First-principles data

Q: What does r²SCAN give for the (110) CuGe₃As₄ surface in #31 (10.4 Å thick film)?
A: The specific surface energy is 0.45 J/m2.

Q: What does r²SCAN give for the (100) Ag₂In₂Sn surface in #127 (8.2 Å thick film) (remark: doubtful: it includes the strain energy of another functional's geometry)?
A: The specific surface energy is 0.54 J/m2.

Task: estimate the r²SCAN result for CaPtPdGa2 in P4/nmm.
Answer: E_f -0.89 eV per atom

Task: estimate the HSE06 result for the neutral V(N) defect in Ti₃ZnN₂ in #194 (48-site supercell, all Δμ = 0 relative to the elemental phases) (remark: doubtful: it includes the strain energy of another functional's geometry).
Answer: E_f 4.00 eV

Task: estimate the optB86b-vdW result for Ni3In2Se2 in R-3m.
Answer: N(E) within ~0.4 eV of E_F 0.518 states/eV per atom

Task: estimate the PBEsol result for the (010) Ca₂Ni surface in #62 (7.9 Å thick film).
Answer: specific surface energy 0.81 J/m2

Task: estimate the HSE06 result for the Zn(Ni) defect (next to 3 Ga, 1 La, 3 Ni and 3 Y) in LaYNi₄Ga₂ in #187 (1/16 substitution).
Answer: N(E) within ~0.4 eV of E_F 0.454 states/eV per atom

Q: What does PBEsol give for CaMgAu₄In₂ in #166?
A: The elastic stiffness coefficient c33 is 83.29 GPa, the elastic stiffness coefficient c44 is 17.31 GPa, the Voigt-Reuss-Hill Poisson ratio ν_VRH is 0.386, the longitudinal wave velocity of the polycrystalline aggregate is 3.067 km s⁻¹, the shear sound speed (polycrystalline) is 1.321 km s⁻¹ and the Debye temperature from elastic constants is 164.8 K.

Q: What does vdW-DF2 give for Sc substituting for La in T′-La2CuO4 in I4/mmm (1 in 10)?
A: The N(E) within ~0.4 eV of E_F is 0.204 states/eV per atom.

Q: What does r²SCAN give for the (010) CdPbAsP surface in #9 (8.6 Å thick film)?
A: The specific surface energy is 0.53 J/m2.

Task: estimate the r²SCAN result for a neutral Ba vacancy (site 2 of 2) in Ba3ScBi2O9 in P-3m1 (30-atom cell).
Answer: mean radial displacement of the defect's first coordination shell (positive outward) 0.087 Å and maximum host-atom displacement 0.177 Å

Task: estimate the HSE06 result for a neutral Ga vacancy in Na2Ga2GeS6 in Fdd2 (44-atom cell).
Answer: theoretical maximum bandgap in the neighbourhood of the Fermi energy 1.677 eV, theoretical E_LUMO − E_HOMO 1.677 eV, total spin magnetic moment of the cell 1 μB and largest local magnetic moment (spin contribution) 0.371 μB
When undoped Na2Ga2GeS6 (Fdd2) is measured, the band gap is 3.1 eV.

Q: What does HSE06 give for the neutral Ta(Mo) defect in Ta₂Mo₂C₃ in #2 (28-site supercell, all Δμ = 0 relative to the elemental phases) (remark: doubtful: it includes the strain energy of another functional's geometry)?
A: The E_f is -1.17 eV.

Q: What does r²SCAN give for a vanadium atom occupying a nickel lattice site in LaNiO₃ in #167 (25% V-doped)?
A: The lattice parameter a is 5.521 Å, the c-axis length is 13.24 Å, the average bond length at the dopant site (6 nearest neighbors) is 1.878 Å and the change in average atomic volume is 3.386 %.

Q: What does PBEsol give for a slab cut parallel to the (100) plane of Ta₃WMo₂ (approximately 9 Å thick, indexed in the ordered unit cell, with Cr on the outermost Mo sites)?
A: The vacuum work function is 4.74 eV.

Task: estimate the SOGGA result for the (112̄0) SnHgS₂ surface in #164 (10.9 Å thick film) (remark: doubtful: it includes the strain energy of another functional's geometry).
Answer: specific surface energy 0.33 J/m2

Q: What does r²SCAN give for W substituting for Ti in HfTiTaPd in P4mm (1 in 8)?
A: The lattice parameter a is 3.250 Å, the c-axis length is 6.672 Å, the average bond length at the dopant site (8 nearest neighbors) is 2.792 Å and the change in average atomic volume is -0.131 %.

Q: What does optB88-vdW give for the Bi(Te) defect in ordered PbSe₀.₇₅Te₀.₂₅ in #123 (1/4 substitution) (remark: doubtful: it includes the strain energy of another functional's geometry)?
A: The ΔE_sub is 1.61 eV.

Task: estimate the PBEsol result for ordered Hf₁.₅Ti₀.₅BiP in #156.
Answer: E_f -0.87 eV per atom

Task: estimate the r²SCAN result for S substituting for Cl in SrO6Cl2 in Fdd2 (1 in 8).
Answer: ΔE_sub -4.06 eV

Q: What does PBEsol give for the (100) γ-TeO₂ surface (4.3 Å thick film)?
A: The specific surface energy is 0.19 J/m2.

Task: estimate the r²SCAN result for VMnIrNi in #47 (remark: doubtful).
Answer: N(E) within ~0.4 eV of E_F 0.779 states/eV per atom, spin polarization around the Fermi energy -34.44 % and largest local magnetic moment (spin contribution) 3.413 μB

Task: estimate the SevenNet-l3i5+D3(BJ) (machine-learned potential) result for the Cl(S) defect in ordered W₀.₅Mo₀.₅S₀.₅Se₁.₅ in #25 (1/8 substitution).
Answer: ΔE_sub 0.29 eV

Task: estimate the HSE06 result for Br substituting for S (4-fold site) in V4AlS8 in F-43m (1 in 16) (remark: doubtful: the cell isn't fully relaxed).
Answer: N(E) within ~0.4 eV of E_F 0.045 states/eV per atom, spin polarization around the Fermi energy 47.23 %, total spin magnetic moment of the cell 13 μB and largest local magnetic moment (spin contribution) 2.033 μB